Computed values

We ran PBE on Mg$_4$Bi$_2$O$_9$ (space group P$\bar{3}$c1, #165) and found that its electron band mass is 0.26 m0.
We ran LAK on Mo2SSe2Te (space group P21/m) (+1.2% biaxial strain in the (001) plane) and found that its electron band mass is 0.79 m0.
When CdZnSeTe (space group P3m1) is calculated with PBEsol, the average volume per atom is 28 Å³/atom.
Experimentally, Si0.5Ge0.5 (alloy, amorphous) has an optical gap of 1.43 eV (film, hydrogenated a-Si,Ge:H, about 50 at.% Ge, magnetron sputtered, Tauc plot). When SiGe (space group Cm, #8) ((001)-plane biaxial strain: -1.6%) is calculated with HSE06@PBE, the theoretical bandgap is 1.0 eV.
We ran GFN1-xTB (tight binding) on MoZrSe$_4$ (space group P$\bar{6}$m2, #187) ((0001)-plane biaxial strain: -1%) (remark: doubtful: it relaxed to a cell whose proportions differ from the given one's by over 8%; without LO-TO splitting) and found that its highest-frequency Γ mode without LO–TO splitting is 273 cm-1.
When HgMnTe$_2$ (space group P$\bar{4}$m2, #115) is calculated with PBE (remark: not the ground state), the maximum local spin moment is 4.243 μB.
We ran SevenNet-0 (machine-learned potential) on NaBiTe2 (space group R-3m) and found that its bulk elastic modulus is 27 GPa.
We ran PBE on TaSiCSn (space group Pmm2, #25) (under biaxial strain of -2.4% in the (001) plane, other dimensions fixed) (remark: doubtful) and found that its strain energy E$_s$ is 16.73 meV/atom.
We ran LDA on SrVS$_3$ (space group P6$_3$/mmc, #194) (in the unit cell of BaVS$_3$) and found that its total magnetic moment per atom is 0.1 Bohr magnetons per atom.
When ZrNb4VN6 (space group P3m1) is calculated with PBEsol, the average volume per atom is 10 Å³/atom.
When Hg$_2$ZnTe$_3$ (space group Imm2, #44) is calculated with r2SCAN, the lowest zone-center optical phonon frequency (negative if imaginary) is 21.39 cm-1.
When Sn$_2$HfGeSi$_2$N$_8$ (space group Cm, #8) (uniaxial [001] strain of +1.6%) is calculated with PBEsol, the a-axis lattice constant is 10.34 Å, the length of lattice vector b is 6.074 Å, the c is 6.100 Å, the crystallographic density D$_x$ is 6.983 g cm⁻³, the mean nearest-neighbour distance is 1.906 Å and the shortest Hf nearest-neighbour distance is 2.087 Å.
We ran LDA on HfWV$_2$S$_8$ (space group P2/m, #10) and found that its crystallographic density D$_x$ is 5.891 g cm⁻³, its mean nearest-neighbour distance is 2.327 Å, its a-axis lattice constant is 5.987 Å, its length of lattice vector b is 3.221 Å, its c is 10.53 Å and its interaxial angle β in the conventional cell is 90.04 °.
When TiSn$_3$Se$_8$ (space group C2/m, #12) ((100)-plane biaxial strain: -1%) is calculated with PBE+D3(BJ) (remark: doubtful), the DOS within ~0.4 eV of E$_F$ is 0.263 states/eV per atom.
When Tl2Ba2CuO6 (space group I4/mmm) (+3% biaxial strain in the (100) plane, other dimensions held) is calculated with PBE (remark: doubtful), the DOS within ~0.4 eV of E$_F$ is 0.109 states/eV per atom and the strain energy E$_s$ is 12.88 meV/atom.
Experimentally, LaNbO4 (C2/c) has a volume of 13.85 Å³/atom (diffraction). When LaNbO$_4$ (space group P$\bar{4}$m2, #115) is calculated with PBEsol, the average volume per atom is 12 Å³/atom.
When alpha-Ta2C (space group P-3m1) (-1.5% biaxial strain in the (0001) plane, other dimensions held) is calculated with revPBE (remark: doubtful: the k-mesh, or the interpolation on it, may be too coarse), the DOS within ~0.2 eV of E$_F$ is 0.231 states/eV per atom and the avg. Fermi velocity v$_F$ is 4.140 10⁵ m/s.
When Sn$_3$Si$_2$ (space group R3m, #160) is calculated with GFN1-xTB (tight binding), the average volume per atom is 29 Å³/atom.
When ZnS (R3m) is measured, a = 3.822, c = 46.79 Å (SiC-type polytype, c = 46.79 A). When ZnS (phase not stated) is measured, the density is 4.1 g/cm³. When 15R-ZnS (relaxed from R3m polymorph 2) is calculated with r2SCAN, the crystallographic density D$_x$ is 4.135 g cm⁻³, the mean nearest-neighbour distance is 2.333 Å, the a-axis lattice constant is 3.809 Å, the c is 46.73 Å and the shortest interatomic distance involving Zn is 2.332 Å.
We ran HSE06@PBE on WMoTe4 (space group P-3m1) and found that its theoretical bandgap is 1.1 eV.
As measured, SiC (3C, F-43m) has a smallest direct gap of 6.0 eV (298 K). When 4H-SiC (space group P63mc) (started as P63mc) is calculated with HSEsol, the theoretical E$_g$ (direct) is 4.335 eV.
When ZrO2 (P21/c) is measured, the volume is 11.72 Å³/atom (diffraction). When rutile-type ZrO$_2$ is calculated with PBE, the average volume per atom is 13 Å³/atom.
We ran PBEsol on CaZnSeTe (space group R3m) (at 1.5 GPa) and found that its a-axis lattice constant is 4.065 Å, its c is 19.96 Å, its crystallographic density D$_x$ is 5.442 g cm⁻³, its mean nearest-neighbour distance is 2.792 Å, its shortest Zn nearest-neighbour distance is 2.766 Å and its maximum first-shell bond length around zinc is 2.770 Å.
When Ge$_5$Si$_3$ (space group P3m1, #156) (uniaxial [11$\bar{2}$0] strain of -0.8%) is calculated with Tersoff (force field), the average volume per atom is 22 Å³/atom.
We ran PBE on HfMoN$_2$ (space group P4/mmm, #123) and found that its theoretical bandgap is 0.0 eV.
We ran PBEsol on SnSi$_5$Ge$_6$ (space group C2, #5) ((010)-plane biaxial strain: -1%) and found that its electron band mass is 0.26 m0.
We ran PBE on Nb3W2Mo (space group P3m1) (+1.6% uniaxial strain along [11-20]) and found that its strain averaged over the two transverse directions is -0.563 %.
When Nb$_4$P$_2$O (space group P$\bar{6}$m2, #187) is calculated with PBE, the average volume per atom is 16 Å³/atom.
When CaMn2O3 (space group P21/m) is calculated with PBE+U, the maximum local spin moment is 4.490 μB.
When TaWS2Se2 (space group P3m1) (+2.4% biaxial strain in the (0001) plane, other dimensions held) is calculated with r2SCAN+D3(BJ), the mean nearest-neighbour distance is 2.498 Å, the shortest W nearest-neighbour distance is 2.449 Å and the maximum first-shell bond length around tungsten is 2.559 Å.
When Ba2ZrTiO6 (alloy, Pm-3m) is measured, the band gap is 3.3 eV (diffuse reflectance). When Ba2ZrTiO6 (space group P4/mmm) is calculated with HSE06, the theoretical bandgap is 3.7 eV.
When In$_2$Ga$_2$SSe$_3$ (space group R3m, #160) ((0001)-plane biaxial strain: +1.6%) is calculated with revPBE+D3(BJ), the theoretical bandgap is 0.2 eV.